Simulation summary

monoclinic Sb6S4Se2Te3 in Cm, #8, sheet, number of layers: 1 / HLE17 / harmonic average of the effective mass of holes over crystal directions: 0.593 m0
cubic ZrRuCo4 in F-43m, #216 / r2SCAN / volume: 12.9 Å^3/atom
orthorhombic Ti2Ni3Si4 (110) in Cmce, #64, 4.7 Å slab / BEEF-vdW / theoretical band gap: 0.00 eV
triclinic MgPb6S7 in P-1, #2, neutral lead vacancy (VPb) (site 2 of 3), supercell size: 28 atoms, reference: pure elements / OFR2 (remark: doubtful: it includes the strain energy of another functional's geometry) / energy of formation: 2.55 eV
orthorhombic strontium chromate in Imma, #74 / r2SCAN / volume: 15.1 Å^3/atom [experiment: SrCrO4 (P21/c): volume = 14.26 Å³/atom (diffraction)]
Hf5ScRu4Ga2 in I4/mmm / PBEsol / heat of formation: -0.62 eV/atom
rhombohedral Eu2PI (11-20) in R-3m, #166, 4.3 Å slab / HSE06 / theoretical band gap: 1.67 eV
tetragonal sodium tetrathiotantalate (100) in I-42m, #121, 15.4 Å slab / HISS / theoretical band gap: 3.22 eV